Simulation summary

With PET-MAD-S 1.6 (machine-learned potential), we obtain for BaCu2SnS3Se (space group P1) a Hill shear modulus of 18.14 GPa, a Hill Young's modulus EH of 46.88 GPa, a max. Γ phonon freq. (computed cell) of 366.1 cm⁻¹, a Poisson's ratio νH in the Hill approximation of 0.292, a polycrystalline longitudinal elastic wave velocity vl of 3.642 km/s and a transverse sound velocity vt of the polycrystalline aggregate of 1.974 km/s.
With RS-DDH, we obtain for AlSbSiSe (space group P3m1) a computed minimum direct energy gap of 1.617 eV.
With PBEsol, we obtain for Cu2CdPbSTe3 (space group Cm) an electronic DOS in a window of about ±0.2 eV centered on the Fermi energy of 0.277 states/eV per atom, a Hill shear modulus of 15.99 GPa, a Hill Young's modulus EH of 43.49 GPa, a Poisson's ratio νH in the Hill approximation of 0.360, a polycrystalline longitudinal elastic wave velocity vl of 3.374 km/s and a transverse sound velocity vt of the polycrystalline aggregate of 1.577 km/s.
Calculations on cubic InN (+1% [110] uniaxial strain) with r²SCAN yield a volume of 15.7 A^3/atom. In experiments on unstrained InN (P63mc), the volume is 15.39 Å³/atom (diffraction).
With HSE06, we obtain for ordered K0.5Rb0.5F2 (space group Cmmm) a volume of 18.5 A^3/atom.
Calculations on GeAsSe (space group Pnna) with BEEF-vdW yield a ΔEf of -0.18 eV atom⁻¹.
With HSE06, we obtain for Mg3YZn4 (space group P4/mmm) an electronic DOS in a window of about ±0.2 eV centered on the Fermi energy of 0.377 states/eV per atom.
Calculations on ordered Hf0.5Zr0.5S2 (space group P-3m1) (+0.75% (0001) biaxial strain) with r2SCAN+D3(BJ) yield a cell parameter a of 3.672 Å, a c of 11.66 Å, a D_calc of 4.853 g cm⁻³, an average nearest-neighbor distance of 2.554 Å, a minimum distance from S to its nearest neighbors of 2.546 Å and a maximum first-shell bond length around sulfur of 2.563 Å.
With PET-OMAD-S (machine-learned potential), we obtain for AgAlGeS4 (space group I-4) a volume of 21.8 A^3/atom.
Calculations on HfTe2 (space group P63mc) (at 1.5 gigapascals) with r2SCAN+D3(BJ) yield a cell parameter a of 3.929 Å, a c of 13.37 Å, a D_calc of 8.058 g cm⁻³, an average nearest-neighbor distance of 2.865 Å, a minimum distance from Hf to its nearest neighbors of 2.863 Å and a maximum first-shell bond length around hafnium of 2.871 Å.
With r²SCAN, we obtain for Na2TaSBr5 (space group I4mm) a ΔEf of -1.38 eV atom⁻¹.
With r²SCAN, we obtain for HfTiVN3 (space group P3m1) (ε_biax = +1.6% in the (0001) plane, all other strains zero) (remark: without LO-TO splitting) a highest phonon wavenumber at q = 0 (without LO–TO splitting) of 549 cm⁻¹.
Calculations on CdHgZn3Se5 (space group R3m) with r2SCAN-L yield a computed Eg of 0.52 eV.
With HSE06, we obtain for greenockite (CdS) (at 1.5 gigapascals) a computed minimum direct energy gap of 2.045 eV. In experiments on CdS (wurtzite, P63mc) at ambient pressure, the band gap is 2.42 eV (at Γ).
Calculations on HfSeTe (space group P3m1) (+2.4% [11-20] uniaxial strain) with rVV10 yield a min. optical phonon freq. at Γ (imag. as negative) of 16.91 cm⁻¹.
With MACE-MPA-0 (machine-learned potential), we obtain for Ni6Ge2Si (space group P-62m) a min. optical phonon freq. at Γ (imag. as negative) of 100.2 cm⁻¹.
Calculations on HfVN2 (space group Pmmn) with PBEsol (remark: not the ground state; doubtful) yield an electronic DOS in a window of about ±0.2 eV centered on the Fermi energy of 0.616 states/eV per atom.
With MACE-MPA-0 (machine-learned potential), we obtain for AgCo4Sn (space group F-43m) a ΔEf of 0.19 eV atom⁻¹.
Calculations on NaAlTe2 (space group R-3m) with PBEsol yield a volume of 26.6 A^3/atom.
With HSE06+D3(BJ), we obtain for TiRe3S6Te2 (space group P3m1) a net spin moment of 0.14 Bohr magnetons per atom.
With r²SCAN, we obtain for Y3Sc2Al2N7 (space group R-3m) a min. optical phonon freq. at Γ (imag. as negative) of 75.53 cm⁻¹, an average lattice thermal conductivity at room temperature of 4.642 W/mK, a κph(300 K) perpendicular to the c axis of 4.454 W/mK, a κph ∥ c at room temperature of 5.019 W/mK and an average κL at room temperature (isotopically pure) of 4.643 W/mK.
With r2SCAN+D3(BJ), we obtain for Na2Pd3O4 (space group Immm) (-2% [001] uniaxial strain) a volume of 11.8 A^3/atom.
Calculations on SbSeI (space group P63mc) with r2SCAN+D3(BJ) yield a volume of 32.9 A^3/atom. When SbSeI (Pnma) is measured, the volume is 31.15 Å³/atom (diffraction).
With TPSS, we obtain for ordered Ga0.4Al0.6As (space group R3m) (using the Ga2Al3P5 cell parameters) a computed Eg of 1.11 eV.
Calculations on YAuZn2Ge (space group I4mm) with AM05 yield a ΔEf of -0.55 eV atom⁻¹.
With LDA, we obtain for BaO (space group P63/mmc) a computed minimum direct energy gap of 2.038 eV. When BaO (NaCl type, Fm-3m) is measured, the smallest direct gap is 3.98 eV (single crystal, 2 K, direct gap at X point).
Calculations on Sr2AuCu (space group R3m) with HSE06 yield a computed Eg of 0.00 eV.
With PET-OMat-S (machine-learned potential), we obtain for In2Ga2Al3N7 (space group R3m) a ΔEf of -0.67 eV atom⁻¹.
With LDA, we obtain for In2Ga2N3As (space group Pmm2) (+1.2% biaxial strain in the (010) plane) a volume of 15.8 A^3/atom.
Calculations on BeCdZn2Se4 (space group R3m) with MGGAC yield a me* of 0.20 m_e.
With HISS, we obtain for CdZn3STe3 (space group Amm2) a computed Eg of 2.02 eV.
With PET-OMat-S (machine-learned potential), we obtain for AuBiS2 (space group R-3m) (-0.75% (0001) biaxial strain) a min. optical phonon freq. at Γ (imag. as negative) of 40.13 cm⁻¹.